Simulation summary

[r2SCAN meta-GGA] monoclinic InGa3AlSbAs4 in Cm: mh* (harmonic average over directions) = 0.114 m_0
[DFT (PBEsol)] hexagonal BeY2As2Te in P-6m2: effective mass of electrons = 0.53 m_0
[DFT (PBEsol)] tetragonal AgGaSn in I4mm: volume per atom = 20 Å^3/atom
[SevenNet-0+D3(BJ) (machine-learned potential)] monoclinic Cd2MnZnTe4 in Cm, +3% uniaxial strain along [100], other dimensions held: ΔE vs. the undeformed cell = 5.266 meV per atom, uniaxial stress (+ tensile, − compressive) = 1.724 GPa
[DFT (PBE)] SrTiSi2 in Pmc21: volume per atom = 23 Å^3/atom
[PET-OMAD-S (machine-learned potential)] tetragonal Tl2BrI in P4/mmm: Voigt–Reuss–Hill shear modulus = 6.46 GPa, modulus of elasticity (Hill average) = 17.42 GPa, C11 = 28.03 GPa, C12 = 23.62 GPa, C13 = 5.48 GPa, C33 = 46.82 GPa
[DFT (PBEsol)] spinel Sn3N4 in Fd-3m: volume per atom = 13 Å^3/atom
[DFT-LDA] YZr2Ni3Al3 in Amm2: density of states N(E) averaged over approximately EF ± 0.4 eV = 0.590 states/eV per atom
[r²SCAN+D3(BJ)] tetragonal ZnSn3O4 in I4mm: volume per atom = 17 Å^3/atom
[DFT (PBEsol)] ZnSe, on the lattice of ZnS: mean clamped-ion dielectric constant = 7.169, n_avg (long-wavelength limit, mean over directions) = 2.677, birefringence Δn (ne − no) = 0.000 [experiment: unstrained ZnSe (cubic, F-43m): electronic permittivity = 5.9; unstrained ZnSe (phase not stated): refractive index = 2.66 (single crystal, at 550 nm, cubic)]
[DFT (PBEsol)] ScPb2NbO6 in Pmm2, -2% biaxial strain in the (010) plane: largest O–ligand distance in the first coordination shell = 2.171 angstrom, (010) out-of-plane strain = 1.407 %
[rigid-ion Morse (force field)] Mg2SnGeO6 in R3 (remark: without LO-TO splitting): highest phonon wavenumber at q = 0 (without LO–TO splitting) = 847 cm-1
[DFT (PBEsol)] tetragonal BaPbSn2O6 in P4/mmm: volume per atom = 14 Å^3/atom
[r²SCAN+D3(BJ)] Se in P3121, +1% biaxial strain in the (0001) plane (remark: doubtful: it relaxed to a cell whose proportions differ from the given one's by over 8%): computed band gap = 1.2 eV [experiment: unstrained Se (P3121): band gap = 1.81 eV]
[DFT (PBEsol)] WC-type WN: lattice constant a = 2.843 angstrom, c = 2.886 angstrom, ρ = 16.27 g/cm^3, average nearest-neighbor distance ⟨dNN⟩ = 2.185 angstrom [experiment: a = 2.893, c = 2.826 Å (simple hexagonal, 298 K), density = 15940 kg/m³ (hexagonal)]
[MACE-MPA-0 (machine-learned potential)] Rh2Co4CuAl7 in Amm2 (remark: without LO-TO splitting): highest phonon wavenumber at q = 0 (without LO–TO splitting) = 352 cm-1
[DFT (PBE)] FeVO4-II: ρ = 3.831 g/cm^3, average nearest-neighbor distance ⟨dNN⟩ = 1.765 angstrom, lattice constant a = 5.672 angstrom, cell length b = 8.378 angstrom, c = 6.230 angstrom, mean V-site bond distance (CN = 4) = 1.735 angstrom [experiment: a = 5.628, b = 8.272, c = 6.112 Å (diffraction, on the paper's own axes); FeVO4 (P-1): density = 3.68 g/cm³]
[CHGNet 0.3.0 (machine-learned potential)] monoclinic TaPO5 in C2/c, -3.6% biaxial strain in the (100) plane, other dimensions held: ΔE vs. the undeformed cell = 20.33 meV per atom, mean biaxial stress (tension positive) = -6.839 GPa
[DFT-LDA] orthorhombic InAl4As4Sb in Imm2: mh* (harmonic average over directions) = 0.186 m_0
[rSCAN] hexagonal InAlO3 in P63/mmc: effective mass of electrons = 0.29 m_0
[DFT (PBEsol)] tetragonal Al2CoCu in P4/mmm, +1.6% uniaxial strain along [110]: average lateral strain = -0.510 %
[MACE-MPA-0 (machine-learned potential)] tetragonal Mo9PtNiCu in P4mm, +2.4% biaxial strain in the (001) plane: volume per atom = 15 Å^3/atom
[MACE-MPA-0+D3(BJ) (machine-learned potential)] InSbSe2Te in R3m, +2% biaxial strain in the (0001) plane (remark: without LO-TO splitting): highest phonon wavenumber at q = 0 (without LO–TO splitting) = 185 cm-1
[DFT-LDA] B2NAs in P-4m2: volume per atom = 9 Å^3/atom
[MEAM (force field)] Fe3Co2Mn in P-3m1, +1% biaxial strain in the (10-10) plane: volume per atom = 12 Å^3/atom
[DFT (PBEsol)] orthorhombic ScHfMo2Ga2 in Amm2, -1.5% uniaxial strain along [010]: ΔE vs. the undeformed cell = 2.194 meV per atom, uniaxial stress (+ tensile, − compressive) = -2.631 GPa
[DFT (PBE)] rhombohedral Sn in R-3m: computed band gap = 0.0 eV [experiment: Sn (α (gray tin)): band gap = 0.0 eV]
[EAM (force field)] orthorhombic FeAuNi2 in Pmma: bulk modulus B = 130 GPa
[PW91] BaSrIrO4 in I4mm, +1.5% shear strain between [110] and [001]: density of states N(E) averaged over approximately EF ± 0.2 eV = 0.532 states/eV per atom
[CHGNet 0.3.0 (machine-learned potential)] SrSnHfZrO6 in R3m, -1% biaxial strain in the (0001) plane: volume per atom = 15 Å^3/atom
[DFT (PBE)] Ti6AlSiC4 in P-6m2, +3% biaxial strain in the (0001) plane: density of states N(E) averaged over approximately EF ± 0.4 eV = 0.310 states/eV per atom
[PET-OMat-S (machine-learned potential)] trigonal InBSb2 in P3m1: lowest zone-centre optic mode frequency (negative when imaginary) = 43.77 cm-1